First-principles data

formula & space group & functional & ΔE$_{f}$ [eV/atom] & measured \\
\hline
orthorhombic AgAlSSe & I2$_{1}$2$_{1}$2$_{1}$ & HSE06 & -0.83 & - \\
rhombohedral CaGeTe$_{2}$ & R-3m & r²SCAN & -0.89 & - \\
orthorhombic Ca$_{2}$In$_{3}$Ni$_{4}$ & Cmce & r²SCAN & -0.24 & - \\
orthorhombic GeSSe & I2$_{1}$2$_{1}$2$_{1}$ & r²SCAN & -0.35 & - \\
Ge(SeO3)2 & P21/c & r2SCANh & -1.12 & - \\
cubic Cu$_{3}$Fe$_{4}$O$_{12}$Sm & Im-3 & r²SCAN & -1.59 & - \\
cubic BaS (barium sulfide) & Pm-3m & r²SCAN & -2.20 & BaS (Fm-3m): formation enthalpy = -459 kJ/mol (298 K, thermochemical tables) \\
triclinic Ag$_{3}$O$_{8}$V$_{2}$ & P-1 & r2SCAN+U & -1.33 & - \\
tetragonal GeIn$_{2}$Te & I-42d & PBEsol & -0.10 & - \\
monoclinic NbS$_{4}$Se$_{2}$Ta$_{2}$ & Cm & optB88-vdW & -1.04 & - \\
orthorhombic GePSe & Pnna & HSE06+D3 & -0.16 & - \\
orthorhombic SSc$_{4}$Se$_{3}$ & Cmmm & PBEsol & -1.77 & - \\
hexagonal AlNZr$_{2}$ & P6$_{3}$/mmc & r²SCAN & -1.20 & - \\
monoclinic SeTe$_{2}$Zn$_{3}$ & Cc & r2SCAN+rVV10 & -0.62 & - \\
tetragonal SSeTa$_{4}$ & P4mm & vdW-DF-cx & -0.56 & - \\
Ti3B3N & Cmcm & r2SCAN+rVV10 & -1.34 & - \\
orthorhombic AsInSe & Pbam & r2SCAN+rVV10 & -0.43 & - \\
KSn2Se3 & P-3m1 & r2SCAN+rVV10 & -0.71 & - \\
SrMgBi2 & I4/mmm & r²SCAN & -0.72 & - \\
orthorhombic C$_{5}$Ni$_{2}$Sc$_{4}$ & Pmm2 & r²SCAN & -0.54 & - \\
trigonal I$_{3}$La$_{4}$Pt$_{2}$ & P-3m1 & HSE06+D3 & -1.36 & - \\
tetragonal Bi$_{2}$OSrTi$_{2}$ & P4/mmm & PBEsol & -1.26 & - \\
trigonal Au$_{3}$CsSe$_{2}$ & P-3m1 & rev-vdW-DF2 & -0.42 & - \\
Ga2Mo3O12 & Pbcn & r2SCAN+U+rVV10 & -1.94 & - \\
tetragonal Al$_{2}$CuPSe$_{2}$ & I-4m2 & HSE06 & -0.78 & - \\
cubic MgRu$_{4}$Si$_{3}$ & Im-3m & r²SCAN & -0.56 & - \\
Ba2GeAs2 & P21/c & r2SCAN+rVV10 & -1.11 & - \\
orthorhombic Ni$_{2}$P$_{4}$Sr & Fddd & r²SCAN & -0.73 & - \\
orthorhombic lithium manganese(III) oxide & - & r2SCAN+U & -2.17 & formation enthalpy = -839.4 kJ/mol (powder, 300 K) \\
Sr7Mo4O19 & C2/m & r2SCANh & -2.79 & - \\
β-gallium(III) selenide & - & r²SCAN & -0.70 & Ga2Se3 (phase not stated): formation enthalpy = -406 kJ/mol (298 K, emf cell) \\
pyrochlore Lu$_{2}$O$_{7}$Ru$_{2}$ & - & r²SCAN & -2.42 & - \\